- tetragonal CuPbOSe (P4/nmm): r2SCAN meta-GGA mean atomic volume 19.8 Å³/atom
- Hg3W8Se16 (P-3m1): r2SCAN+rVV10 magnetization M 0.00 μB/atom
- cubic Be₄Cu₃Rh (Im3̄m), spin-orbit: if heavy: isotropic Eliashberg theory in r2SCAN T_c (iso. Eliashberg, r2SCAN, incl. any SOC correction) 2.9 K
- cubic antimony arsenide (P2₁3): r2SCAN meta-GGA formation enthalpy 0.03 eV/atom
- orthorhombic PbBaGe (Pnma): HSE06 hybrid DFT calculated minimum direct energy gap 0.67 eV, bandgap calculated with spin–orbit coupling (SOC) 0.48 eV
- Al3BO6 (Pnma), temperature: 300: HSE06 hybrid DFT c-axis lattice thermal conductivity at 300 K from the Boltzmann transport equation with HSE06 13.90 W/m·K
- CsTlSn2S3 (C2), (31-1) surface: r2SCAN+rVV10 surface formation energy 0.31 J m-2
- pilsenite (Bi4Te3) (R-3m): r2SCAN+D4 mean atomic volume 36.0 Å³/atom [experimental value: volume 34.22 Å³/atom (diffraction)]